Crystal & Symmetry & experimental value & Functional & low-frequency dielectric constant \\
\hline
HgMgS$_{2}$ & Pmc2$_{1}$ & - & DFT-r2SCAN & 11.3 \\
Li$_{3}$NbO$_{4}$ & Pmn2$_{1}$ & Li3NbO4 (I-43m): static permittivity = 15.8 (polycrystal, microwave dielectric measurement) & DFT-r2SCAN & 6.5 \\
Ca$_{2}$InIrO$_{6}$ & P2$_{1}$/c & - & PBEsol+U & 20.9 \\
CsTmCdTe3 & Cmcm & - & r²SCAN and r²SCAN+rVV10 & 11.7 \\